Crystal & Space group & System & lab value & Method & Remark & Result \\
\hline
scandium aluminate & R32, no. 155 & - & ScAlO3 (Pnma): volume = 9.30 Å³/atom (293 K, diffraction) & rigid-ion Morse (force field) & - & mean atomic volume 10.1 A^3/atom \\
MgCaAl$_4$O$_8$ & F-43m, no. 216 & - & - & PBEsol & - & G$_H$ 66.87 GPa; Young's modulus (Voigt–Reuss–Hill average) 178.4 GPa; c$_{11}$ 226.4 GPa; c$_{12}$ 155.5 GPa; c$_{44}$ 102.1 GPa \\
Au$_5$Pd$_3$Sn$_8$ & P-3m1, no. 164 & - & - & WC & - & D(E) averaged from about 0.4 eV below to about 0.4 eV above E$_F$ 0.376 states/eV per atom \\
Sc$_2$Fe$_2$N$_3$Cl$_3$ & P-6m2, no. 187 & - & - & PBE & not the ground state & mass density 3.645 g/cm^3; mean nearest-neighbour (NN) spacing 2.179 Å; cell length a 3.563 Å; unit cell dimension c 14.50 Å; average distance from the Fe site to its first coordination shell 2.031 Å \\
SrCaHfRuO6 & I-4 & - & - & MACE-MPA-0 (machine-learned potential) & - & heat of formation -2.72 eV per atom \\
MnSe & I-4m2 & - & - & PBE+U & - & G$_H$ 13.59 GPa; Young's modulus (Voigt–Reuss–Hill average) 37.11 GPa; max. atomic spin moment m$_s$ 4.585 μ_B; VRH Poisson's ratio 0.365; longitudinal wave velocity of the polycrystalline aggregate 3.945 km/s; aggregate shear-wave velocity V$_S$ 1.818 km/s \\
In8Se5S3 & Pm & - & - & PET-OMat-S+D3(BJ) (machine-learned potential) & - & G$_H$ 14.84 GPa; Young's modulus (Voigt–Reuss–Hill average) 37.81 GPa; VRH Poisson's ratio 0.274 \\
HfSnS$_4$ & - & 2D sheet & - & r2SCAN & - & CBM depth below vacuum 6.28 eV \\
GaAlTe$_2$ & - & 2D sheet, isotropic in-plane strain of +0.8% & - & PBE+D3(BJ) & doubtful & ionization energy 5.42 eV \\
Fe4PtNi3 & I4/mmm & - & - & PW91 & - & net magnetization 1.59 μB/atom \\
MoNP3W & Cm & - & - & WC & - & D(E) averaged from about 0.2 eV below to about 0.2 eV above E$_F$ 0.182 states/eV per atom \\
NbPtSe2Te2 & P2/m & in the unit cell of VPtSe2Te2 & - & PBE+D3(BJ) & - & mean nearest-neighbour (NN) spacing 2.603 Å; ⟨d⟩ from the Nb site to its 6 NNs 2.715 Å \\